Calculated properties

CdZnTe2 (space group P3m1) was studied in WC, where its calculated band-gap energy equals 0.5 eV.

HfTi2NbN4 (space group P2/m) was studied in PBE, where its distance from hafnium to the closest atom in its first coordination shell equals 2.215 angstrom and its first-shell Hf bond distance (max.) equals 2.218 angstrom.

Ga4Sn3Pb (space group I-42m) was studied in r2SCAN+SOC, where its DOS within ~0.2 eV of EF equals 0.444 states/eV per atom.

Within PBE, CrO2 (space group P42nm) (remark: not the ground state) is found to have an atomic volume of 10 A^3/atom. As measured, CrO2 (P42/mnm) has a volume of 9.50 Å³/atom (diffraction).

Within MACE-MPA-0+D3(BJ) (machine-learned potential), WMoS3Se (space group P3m1) (+0.5% equibiaxial strain in (0001)) is found to have an atomic volume of 19 A^3/atom.

Within PBE, NiCuAl (space group I4mm) (+1% equibiaxial strain in (100)) is found to have an atomic volume of 12 A^3/atom.

Within PET-OMAD-S (machine-learned potential), ZnTlGaO4 (space group R3m) (under uniaxial strain of +2% in the [11-20] direction, other dimensions fixed) is found to have an E(ε) − E(0) of 3.124 meV/atom and a σ_uniaxial (tensile > 0) of 4.014 GPa.

VTaNbC3 (space group I4mm) was studied in LAK, where its calculated band-gap energy equals 0.0 eV.

Within PBEsol, ZrTiO4 (space group Cmmm) (uniaxial strain ε = +0.75% along [010]) is found to have a unit-cell edge length a of 6.646 angstrom, a unit cell dimension b of 6.757 angstrom, a lattice parameter c of 3.101 angstrom, a D_calc of 4.844 g/cm³, a mean nearest-neighbour distance of 1.988 angstrom and a distance from titanium to the closest atom in its first coordination shell of 1.955 angstrom. When unstrained ZrTiO4 (orthorhombic, Pbcn) is measured, the density is 5.15 g/cm³ (theoretical density from unit cell).

Within r²SCAN, CuCrO3 (space group Cc) is found to have a magnetic moment of 0.6 Bohr magnetons per atom.

Within EAM (force field), MgAgCu (space group Imma) is found to have an atomic volume of 17 A^3/atom.

A freestanding sheet of Sc2In2SeTe5 was studied in PBEsol, where its mean nearest-neighbour distance equals 2.809 angstrom, its separation of the outermost nuclei along the surface normal equals 6.872 angstrom, its unit-cell edge length a equals 4.050 angstrom, its unit cell dimension b equals 7.309 angstrom and its mean distance d_avg of the 6 nearest atoms from the Sc site equals 2.885 angstrom.